Calculations on LiAlO2 in P41212 with rev-vdW-DF2 yield a volume per atom of 10.6 Å³/atom. In the lab, it shows a volume of 10.52 Å³/atom (diffraction).

Calculations on Hg3AsS4Br in P63mc with r²SCAN+D3 yield a volume per atom of 25.1 Å³/atom.